DFT results

WS3 (P4/ncc); DFT-LDA; formation energy: -0.52 eV/atom
monoclinic Sc$_{2}$SnSiO$_{7}$ (No. 8); GGA-PBE; volume: 13.3 Å³/atom
TlInAsBr (Fmmm), +1.5% biaxial strain in the (001) plane; PET-MAD-S 1.6 (machine-learned potential); volume: 30.3 Å³/atom
tetragonal GeSi$_{5}$ (No. 119), under biaxial strain of -1.5% in the (001) plane; Tersoff (force field); energy relative to the unstrained cell: 4.194 meV/atom; mean in-plane stress, positive in tension: -2.210 GPa
tetragonal TiNbO$_{4}$ (No. 119); rSCAN; magnetic moment: 0.11 μB/atom
PtAl4 (C2/m), at 10 GPa; r²SCAN; density of states within about 0.2 eV of the Fermi level: 0.278 states/eV per atom
tetragonal scandium orthoniobate (No. 115); PBE0; calculated smallest direct gap: 4.357 eV [experimental value: ScNbO4 (monoclinic wolframite-type, P2/c): band gap = 4.8 eV (powder, UV-vis diffuse reflectance)]
tetragonal RhAuBi$_{4}$ (No. 97); MACE-MPA-0 (machine-learned potential); bulk modulus: 71 GPa
hexagonal HfZr (No. 187), under biaxial strain of -1.5% in the (0001) plane; GGA-PBEsol; lowest optical phonon at the zone centre (negative if imaginary): 74.41 cm⁻¹
tetragonal CoAg$_{2}$NiAl$_{4}$ (No. 107); SevenNet-l3i5 (machine-learned potential); formation energy: -0.25 eV/atom
sinoite (disilicon dinitride oxide); GGA-PBEsol; formation energy: -1.79 eV/atom [experimental value: formation enthalpy = -888 kJ/mol, or -1.84 eV/atom (powder, 298.15 K, Knudsen-cell mass spectrometry)]
trigonal Pt$_{4}$Se$_{5}$Te$_{3}$ (No. 156), +1% axial strain in the [1-100] direction; PBE+D3(BJ); density of states within about 0.4 eV of the Fermi level: 0.328 states/eV per atom; energy relative to the unstrained cell: 0.805 meV/atom; uniaxial stress, positive in tension: 1.246 GPa
B2 ScRu (No. 221); GGA-PBE; volume: 16.5 Å³/atom [experimental value: volume = 16.43 Å³/atom (diffraction)]
monoclinic Ag$_{3}$CuIn$_{2}$Sn$_{2}$ (No. 6); PET-OMat-S (machine-learned potential); volume: 21.5 Å³/atom
trigonal CdZnO$_{2}$ (No. 156), under biaxial strain of +4.5% in the (0001) plane, other dimensions fixed; GGA-PBE; lowest optical phonon at the zone centre (negative if imaginary): 76.35 cm⁻¹
trigonal YMoSe$_{3}$ (No. 156), -1.5% axial strain in the [11-20] direction; PBE+D3(BJ); lattice constant a: 3.953 Å; lattice constant c: 9.551 Å; density: 5.481 g/cm³; mean distance to the nearest neighbour: 2.553 Å; shortest distance from Y to its first shell of neighbours: 2.731 Å; longest distance from Y to its first shell of neighbours: 2.897 Å
orthorhombic HfZr$_{2}$TiO$_{8}$ (No. 25); mBJ (remark: doubtful); electron effective mass: 1.97 m_e
orthorhombic GeSiO$_{4}$ (No. 44); GGA-PBE; lattice constant a: 5.454 Å; lattice constant b: 8.978 Å; lattice constant c: 9.421 Å; density: 2.371 g/cm³; mean distance to the nearest neighbour: 1.648 Å
B3 magnesium monosulfide; PET-OMat-S (machine-learned potential); longitudinal speed of sound in a polycrystal: 6.340 km/s; transverse speed of sound in a polycrystal: 3.111 km/s; elastic Debye temperature: 365.1 K
HfNb3Al2C2 (P3m1); r²SCAN; lattice constant a: 3.133 Å; lattice constant c: 14.07 Å; density: 7.432 g/cm³; mean distance to the nearest neighbour: 2.366 Å
hexagonal Ge$_{2}$SiC (No. 187), pressurized to 1 GPa; HSEsol; calculated band gap: 0.00 eV
tetragonal CaNi$_{2}$P$_{2}$ (No. 139), +1.2% axial strain in the [001] direction; GGA-PBE; volume: 14.4 Å³/atom
orthorhombic Mg$_{3}$Cu$_{2}$O$_{5}$ (No. 71); HSE; largest spin moment on one atom: 0.656 μB
monoclinic SnSi$_{7}$C$_{8}$ (No. 6); GFN1-xTB (tight binding); lowest optical phonon at the zone centre (negative if imaginary): 106.4 cm⁻¹